Simulation summary

Crystal, Symmetry, System, Theory, Remark, Result, experimental value
tetragonal CoFe₆Ni₇, P4/mmm, -, DFT-r2SCAN, doubtful: it includes the strain energy of another functional's geometry, formation energy per atom -0.08 eV per atom, -
orthorhombic In₂TeS, Ima2, -1.2% isotropic strain within the (001) plane, PET-OMat-S (machine-learned potential), -, energy difference ΔE with respect to the unstrained lattice 1.116 meV atom⁻¹; half-trace of the in-plane stress tensor (compression negative) -0.491 GPa, -
NiFe, R-3m, -, DFT-PBEsol, -, magnetic moment 1.53 μB per atom, "NiFe (alloy, Fm-3m): saturation moment per atom = 1.64 μB (magnetic induction)"
trigonal NaCaLuF₆, P3, -, DFT-r2SCAN, -, formation energy per atom -4.08 eV per atom, -
tetragonal Fe₃GaTl₂, P4/mmm, -, MACE-MPA-0 (machine-learned potential), -, Voigt–Reuss–Hill shear modulus 12.77 GPa; polycrystalline Young's modulus (Hill) 35.97 GPa; elastic tensor component C11 75.44 GPa; elastic tensor component C12 72.24 GPa; elastic tensor component C13 59.84 GPa; elastic tensor component C33 65.33 GPa, -
cubic In₄Sn₄Bi₃Sb, P4̄3m, -, DFT-r2SCAN, -, formation energy per atom 0.15 eV per atom, -
hexagonal WNi₇, P6̄m2, -1.5% uniaxial strain parallel to [11̄00], PBEsol+DMFT, -, long-time d-shell moment in the paramagnet (maximum over sites) 0.293 μ_B; maximum instantaneous local moment of a d shell 1.044 μ_B; quasiparticle mass renormalization 1.631, -
Zr3Si5C8, P3m1, -, DFT-r2SCAN, -, density ρ 4.211 g/cm^3; mean nearest-neighbour distance 1.937 angstrom; lattice parameter a 3.272 angstrom; cell parameter along the c axis 21.70 angstrom; mean bond length between the Zr site and its 4 nearest neighbours 2.134 angstrom, -
rhombohedral PdPt₂Si₄, R3̄m, -2.4% isotropic strain within the (0001) plane, DFT (LDA), -, density of states within about 0.2 eV of the Fermi energy 0.356 states/eV per atom, -
rhombohedral SrAsH, R3m, +0.75% isotropic strain within the (0001) plane, r2SCAN-L, -, calculated lowest direct bandgap 1.910 eV, -
monoclinic AgGaSO, C2, -, evGW@r2SCAN, doubtful: a label or description may not fit the structure that was computed, onset energy of strong light absorption (abs. coeff. 10/μm) 3.754 eV; optical reflectivity at a wavelength of 589 nm 16.80 %; optical constant n at 589 nm 2.389; k at 589 nm 0.004; optical constant n at 193 nm 2.424; k at 193 nm 1.090, -
tetragonal Al₅P₂As₃, I4̄m2, -, DFT-r2SCAN, -, density ρ 3.200 g/cm^3; mean nearest-neighbour distance 2.417 angstrom; lattice parameter a 3.958 angstrom; cell parameter along the c axis 27.94 angstrom; mean bond length between the Al site and its 4 nearest neighbours 2.422 angstrom, -
trigonal SnPt₃Se₈, P3̄m1, -, HSE06+D3(BJ), -, calculated electronic band gap 0.00 eV, -
rhombohedral MnPdS₂, R3̄m, -, DFT-PBEsol, -, average volume per atom 15.2 Å^3/atom, -
triclinic WSBr₄ (tungsten thiotetrabromide), P1̄, fixed WSCl₄ cell, MS0, -, onset energy of strong light absorption (abs. coeff. 10/μm) 1.527 eV; optical reflectivity at a wavelength of 589 nm 30.15 %; optical constant n at 589 nm 2.891; k at 589 nm 1.190; optical constant n at 193 nm 1.827; k at 193 nm 0.981, -
BeZrIrAl, F-43m, -, DFT-PBEsol, doubtful, εs 53.5, -
tetragonal IrPdNi₄Ge₄Si₂, I4mm, +2.4% isotropic strain within the (100) plane, SOGGA, -, density of states within about 0.4 eV of the Fermi energy 0.495 states/eV per atom, -
monoclinic C₄H₇BrINTe₂, Cc, +1% uniaxial strain parallel to [001], r2SCAN-L, -, calculated lowest direct bandgap 2.030 eV, -
CsRbWO4, I-4, -, CHGNet 0.3.0+D3(BJ) (machine-learned potential), -, average volume per atom 30.3 Å^3/atom, -
CsLiHgTe2, I-4m2, -, LC-ωPBE, -, calculated electronic band gap 5.96 eV, -
monoclinic Co₂Pt₄Ni₃, C2/m, -, PET-OMat-S (machine-learned potential), -, Voigt–Reuss–Hill shear modulus 73.74 GPa; polycrystalline Young's modulus (Hill) 197.6 GPa; isotropic Poisson ratio (VRH) 0.340; aggregate compressional wave velocity VP 4.503 km/s; polycrystalline shear wave velocity 2.218 km/s; ΘD (elastic) 313.5 K, -
BiSF, P4/nmm, on the lattice of YSF, DFT-HSE06, -, calculated electronic band gap 2.14 eV, -
orthorhombic Ta₂W₃N₅, Amm2, under 5 GPa, DFT-r2SCAN, -, lattice parameter a 2.877 angstrom; lattice parameter b 2.876 angstrom; cell parameter along the c axis 24.98 angstrom; density ρ 15.80 g/cm^3; mean nearest-neighbour distance 2.191 angstrom; min. W–1NN distance 2.177 angstrom, -
tetragonal Co₂Ag₃Al₃, P4/mmm, under 5 GPa, r2SCAN+rVV10, doubtful, μ_orb of the most magnetic element 0.035 μ_B, -